indium gallium sulfide (InGaS3) in No. 169, (0001) in-plane biaxial strain of +1%
functional: mBJ
calculated direct gap Eg,dir: 3.367 eV
observed: unstrained InGaS3 (P61): band gap 2.73 eV (imaging spectroscopic ellipsometry)

lead cadmium sulfide (Pb3Cd2S5) in No. 139, +1.5% biaxial strain parallel to (100), zero out-of-plane strain
functional: HSE
calculated direct gap Eg,dir: 1.294 eV
hole effective mass (harmonic mean over directions): 0.272 m_0
strain energy per atom: 4.674 meV per atom
average of the two in-plane principal stresses (tension taken as positive): 1.973 GPa

Ge2SnSeTe2 in Immm
functional: HSE
calculated direct gap Eg,dir: 0.288 eV

Sc2VAsO8 in I-4, +2% uniaxial strain along [001], other dimensions held
functional: DSH
calculated direct gap Eg,dir: 5.480 eV

ordered Sn0.2Ge0.8S in No. 12, in the unit cell of SnGe4Se5
functional: HSE
calculated direct gap Eg,dir: 0.395 eV

Li4SnSiS6 in P1
functional: r2SCANh
calculated direct gap Eg,dir: 3.625 eV
median optical transition energy: 7.872 eV

ordered Cu2Cd0.5Hg0.5Cl4 in No. 38
functional: r²SCAN
calculated direct gap Eg,dir: 0.375 eV

C8H6O4S2W in No. 2, under 1 GPa
functional: HSE06+D3
calculated direct gap Eg,dir: 2.493 eV
hole effective mass (harmonic mean over directions): 3.236 m_0

CSe2 in Pa-3, at 3 GPa
functional: r2SCAN+rVV10
calculated direct gap Eg,dir: 2.265 eV

ordered Si0.5Sn0.5 in No. 82
functional: HSE
calculated direct gap Eg,dir: 1.464 eV

ordered Sn0.5Ge0.5S2 in No. 112
functional: HSE
calculated direct gap Eg,dir: 2.339 eV

IrPTe in No. 14
functional: r²SCAN
calculated direct gap Eg,dir: 1.249 eV

orthorhombic perovskite KNbO3, under 2.5 GPa
functional: HSE
calculated direct gap Eg,dir: 4.404 eV

ZrSe2O6 in No. 164
functional: GW (G0W0 from r2SCAN)
calculated direct gap Eg,dir: 6.188 eV

ordered Ba1.5Ca0.5GeO4 in No. 164
functional: GGA-PBEsol
calculated direct gap Eg,dir: 4.191 eV

HgIn4P4Se in R3m
functional: HSE
calculated direct gap Eg,dir: 1.038 eV